LDA run on C4H20B4Cl2N2O6 (P-1, #2), 1 GPa finished: calculated minimum vertical band gap = 3.740 eV
HSE06 run on kyanite (Al2SiO5) (P-1), +1% biaxial strain in the (001) plane (remark: doubtful: a label or description may not fit the structure that was computed) finished: calculated minimum vertical band gap = 7.675 eV; vs experiment: unstrained Al2SiO5 (kyanite, P-1): band gap = 9.4 eV (300 K, normal-incidence specular reflectance)
SOGGA run on ordered Mg0.25Zn0.75Se0.75Te0.25 (R3m, #160) finished: calculated minimum vertical band gap = 0.639 eV
HSE06 run on InB3AsSb3 (Amm2) finished: calculated minimum vertical band gap = 0.632 eV, median photon energy of the optical transitions = 4.710 eV
HSE06 run on ScWN3 (Pmc21) finished: calculated minimum vertical band gap = 2.752 eV, median photon energy of the optical transitions = 5.777 eV
PBEsol+D3 run on Sn2La2O7 pyrochlore, +3% [110] uniaxial strain finished: calculated minimum vertical band gap = 2.628 eV; vs experiment: unstrained Sn2La2O7 (pyrochlore, Fd-3m): band gap = 4.3 eV
DD-RSH-CAM run on BiBa2KO5 (Immm, #71), (010) in-plane biaxial strain of -0.5% finished: calculated minimum vertical band gap = 4.600 eV
HSE06 run on AlLiSe2 (I-42d, #122) finished: calculated minimum vertical band gap = 3.999 eV, hole effective mass (harmonic mean over directions) = 0.565 m₀; vs experiment: AlLiSe2 (Pna21): band gap = 3.6 eV (powder, optical band gap)
HSE06+D3(BJ) run on Hf4TiS5Se5 (P3m1), +1% biaxial strain in the (0001) plane finished: calculated minimum vertical band gap = 0.829 eV
GW (G0W0@r²SCAN) run on Cd3STe2 (Imm2, #44) finished: calculated minimum vertical band gap = 1.522 eV
N12 run on Bi2ZnK2Cs2 (R-3m, #166) finished: calculated minimum vertical band gap = 0.542 eV
r2SCAN run on Bi2Te3 (P2_1/m, #11) finished: calculated minimum vertical band gap = 1.217 eV; vs experiment: Bi2Te3 (R-3m): smallest direct gap = 0.18 eV